crystal & symmetry & system & measured & method & remark & result \\
\hline
Bi₂O₂Se & No. 139 & - & formation enthalpy -437.7 kJ/mol (298 K, temperature dependence of measured decomposition pressure) & r²SCAN+rVV10 & - & formation energy per atom -1.2 eV per atom \\
CuPt-ordered InGaSb2 & R3m & +2.4% biaxial strain in the (0001) plane & - & PET-OMat-S (machine-learned potential) & - & strain energy E_s 9.605 meV per atom; ⟨σ_∥⟩ (tension positive) 1.851 GPa \\
AlInScN₃ & No. 44 & - & - & DFT (PBEsol) & without LO-TO splitting & ω_max(Γ) 600 cm-1 \\
ordered Zr₀.₂₅Ti₀.₇₅O₂ & No. 6 & uniaxially strained by +2% along [100], zero transverse strain & - & DFT (PBEsol) & - & strain energy E_s 2.424 meV per atom; σ (uniaxial, tension positive) 2.557 GPa \\
L12 AlFe₃ & No. 221 & - & - & r2SCAN meta-GGA & - & lowest ω_opt(Γ) (< 0 if imaginary) 245.2 cm-1 \\
Zn₃SeTe₂ & No. 21 & - & - & vdW-DF-C09 & - & directionally averaged hole effective mass (harmonic mean) 0.202 m_e; energy relative to the I4̄m2 ordering 0.041 meV per atom \\
Mn₄CdS₅ & No. 166 & +0.75% (0001) biaxial strain & - & PW91 & - & DOS within ~0.2 eV of E_F 0.445 states/eV per atom; spin polarization near E_F -11.76 %; maximum atom-resolved spin moment 4.239 Bohr magnetons \\
InYN₂ & No. 123 & - & - & DFT (PBE) & - & VRH shear modulus G 99.30 GPa; Hill-averaged Young's modulus 244.3 GPa; C11 296.2 GPa; C12 63.24 GPa; C13 93.41 GPa; C33 266.2 GPa \\
MgCdPb2O4 & I4mm & - & - & rVV10 & doubtful: the gap is so narrow that the bands may be inverted & effective mass of electrons 0.31 m_e \\
WTa₃C₄ & No. 15 & - & - & r2SCAN meta-GGA & - & DOS within ~0.4 eV of E_F 0.299 states/eV per atom \\
Sc3Ga3AlN7 & Cm & - & - & r2SCAN meta-GGA & - & calculated direct band gap 1.742 eV \\
PtK₂H₆ & No. 225 & - & - & MACE-MPA-0 (machine-learned potential) & - & polycrystalline longitudinal sound velocity 3.191 km s⁻¹; v_t (polycrystal) 1.643 km s⁻¹; Debye temperature from elastic constants 222.2 K \\
ordered InAs₀.₅P₀.₅ & No. 115 & - & - & DFT (PBE) & - & average volume per atom 28 Å³ per atom \\
Cu₂Ni & No. 225 & - & - & DFT (PBEsol) & - & formation energy per atom 0.5 eV per atom \\
ordered Mg₀.₅Hg₀.₅S₀.₇₅Se₀.₂₅ & No. 160 & - & - & MACE-MPA-0 (machine-learned potential) & - & VRH shear modulus G 16.49 GPa; Hill-averaged Young's modulus 44.57 GPa; C11 79.92 GPa; C12 39.53 GPa; C13 32.27 GPa; C33 82.16 GPa \\
HgPt₃ & No. 221 & -0.8% (111) biaxial strain & - & DFT (PBEsol) & - & average volume per atom 16 Å³ per atom \\
ScLuO₃ & No. 156 & - & - & SevenNet-l3i5 (machine-learned potential) & without LO-TO splitting & ω_max(Γ) 528 cm-1 \\
Ru4GeSi3 & R3 & +2% biaxial strain in the (0001) plane & - & GW (G₀W₀@PBE) & doubtful: the step to a band edge, which was taken from another method's bands, may not hold here & calculated direct band gap 0.359 eV \\
chalcopyrite CuAlS2 & I-42d & on the lattice of CuGaS2 & unstrained CuAlS2 (I-42d): band gap 3.4 eV & PBEsol0 & - & calculated direct band gap 3.703 eV \\
ordered Sn₀.₂₅Ge₀.₇₅C & No. 166 & - & - & DFT (PBE) & - & formation energy per atom 0.6 eV per atom \\
Pt₂FeMn & No. 47 & - & - & MACE-MPA-0 (machine-learned potential) & - & VRH shear modulus G 71.32 GPa; Hill-averaged Young's modulus 190.6 GPa; Poisson's ratio (Voigt–Reuss–Hill average) 0.336; polycrystalline longitudinal sound velocity 4.480 km s⁻¹; v_t (polycrystal) 2.224 km s⁻¹; Debye temperature from elastic constants 305.3 K \\
GaAlNP & No. 7 & - & - & DFT (PBE) & - & unit-cell parameter a 5.857 angstrom; unit-cell edge length b 7.048 angstrom; cell length c 6.086 angstrom; theoretical density 3.746 g/cm^3; mean nearest-neighbour distance 2.059 angstrom; conventional unit cell angle β 90.03 deg \\
ordered Sn₀.₅Si₀.₅O₂ & No. 65 & +2.4% (001) biaxial strain & - & DFT-LDA & - & strain energy E_s 14.23 meV per atom; ⟨σ_∥⟩ (tension positive) 9.244 GPa \\
Cd₂AsBr & No. 156 & - & - & DFT (PBEsol) & - & lowest ω_opt(Γ) (< 0 if imaginary) 30.75 cm-1 \\
MgAg & No. 221 & - & volume 18.16 Å³/atom (diffraction) & DFT-LDA & - & average volume per atom 17 Å³ per atom \\
ordered Sr₀.₅Ca₀.₅FeO₃ & No. 123 & - & - & DFT (PBE) & - & net magnetization 0.7 μB/atom \\
ordered W₀.₅Mo₀.₅SSe & No. 156 & -1.2% (0001) biaxial strain & - & SevenNet-l3i5+D3(BJ) (machine-learned potential) & - & average volume per atom 18 Å³ per atom \\
boron carbide (B₁₃C₂) & - & +1.5% (101̄0) biaxial strain & - & r2SCAN meta-GGA & - & DOS within ~0.4 eV of E_F 0.205 states/eV per atom; strain energy E_s 5.416 meV per atom; ⟨σ_∥⟩ (tension positive) 7.877 GPa \\
Sn₂CSiO₈ & No. 65 & - & - & MACE-MPA-0 (machine-learned potential) & - & K_0 96 GPa \\
Ga2SeS & - & sheet, +0.5% biaxial strain in its plane & - & DFT-LDA & doubtful & directionally averaged hole effective mass (harmonic mean) 2.881 m_e \\
PbCdZnO₃ & No. 99 & at 1.5 GPa & - & rev-vdW-DF2 & - & average volume per atom 16 Å³ per atom \\
ordered Cd₀.₅Zn₀.₅O & No. 115 & - & - & SevenNet-0 (machine-learned potential) & - & lowest ω_opt(Γ) (< 0 if imaginary) 99.11 cm-1 \\